hexagonal NaGaGe (No. 194) | SevenNet-l3i5 (machine-learned potential) | volume 24.4 Å³/atom
ferroelectric LiNbO3 (R3c) | PBEsol | volume 10.5 Å³/atom; vs experimental value: volume 10.62 Å³/atom (293 K, diffraction)
Li2CrOCl5 (Cm) | PBEsol | volume 21.8 Å³/atom
hexagonal PuCl3 (No. 176) | PET-OMat-S (machine-learned potential) | volume 25.7 Å³/atom; vs experimental value: volume 24.99 Å³/atom (diffraction)
CaAs2S4 (R-3m) | r2SCAN+D3(BJ) | volume 21.0 Å³/atom
trigonal Cd2Ga2S5 (No. 164) | PET-OMAD-S+D3(BJ) (machine-learned potential) | volume 20.2 Å³/atom
hexagonal BaCdCu (No. 187) | PBEsol | volume 27.9 Å³/atom
triclinic ordered KCaI2.5Br0.5 (No. 1) | PBEsol | volume 42.1 Å³/atom
tetragonal AgCuTlInS4 (No. 82) | r2SCAN | volume 23.4 Å³/atom
trigonal Hf3Zn2Ga (No. 164) | PET-OMat-S (machine-learned potential) | volume 18.2 Å³/atom
tetragonal Ba2Zn2PSbF2 (No. 99) | r2SCAN | volume 22.3 Å³/atom
Cd2Zn3O5 (R3m) | HSE06 | volume 13.6 Å³/atom
ZrNbAl4 (F-43m), -0.5% biaxial strain in the (001) plane | PBEsol | volume 16.3 Å³/atom
Li2BaTiO4 (I-42m) | LDA+U | volume 12.7 Å³/atom
tetragonal LaGd2In3 (No. 123) | PBEsol | volume 26.7 Å³/atom
lonsdaleite-type Sn | MS2 | volume 34.8 Å³/atom; vs experimental value: Sn (I41/amd): volume 27.05 Å³/atom (diffraction)
orthorhombic TaNbMn (No. 74) | r2SCAN (remark: doubtful) | volume 16.2 Å³/atom
ZrFe5 (F-43m), at 5 GPa | HSE06 | volume 13.6 Å³/atom
monoclinic NaLiCdO2 (No. 12), +0.75% (001) biaxial strain | HSEsol | volume 12.7 Å³/atom
hexagonal Zr3IrNi2Zn3 (No. 189) | LDA | volume 15.2 Å³/atom
cubic Ba2ZnWO6 (No. 225) | LDA | volume 12.8 Å³/atom; vs experimental value: volume 13.37 Å³/atom (diffraction)
CaV2Ga4 (I4/mmm) | PBEsol | volume 15.9 Å³/atom
tetragonal TiTaRuAl5 (No. 123) | r2SCAN | volume 15.3 Å³/atom
In3Ga2AsSb4 (R3m) | SG4 | volume 30.8 Å³/atom
Mg3ZnO4 (Pm-3m) | PBEsol+U | volume 9.5 Å³/atom
rhombohedral ordered Sc0.4In0.2Al0.4N (No. 160) | r2SCAN+D3(BJ) | volume 10.3 Å³/atom
MgGa2Se4 (P-42m) | PBEsol | volume 24.8 Å³/atom
In2Te (Cmcm), +2% biaxial strain in the (100) plane | HISS+SOC | volume 31.6 Å³/atom
Ag4SiGeTe6 (Cm) | r2SCAN | volume 31.0 Å³/atom
vacancy-ordered double perovskite Rb2SnCl6 (No. 225), +2% uniaxial deformation along [001] | MACE-MPA-0 (machine-learned potential) | volume 31.8 Å³/atom; vs experimental value: unstrained Rb2SnCl6 (Fm-3m): volume 28.94 Å³/atom (diffraction)
cubic BaCa3Pd (No. 221) | LDA | volume 35.3 Å³/atom
sudovikovite (PtSe2) | r2SCAN+D3(BJ) | volume 21.0 Å³/atom; vs experimental value: volume 20.18 Å³/atom (diffraction)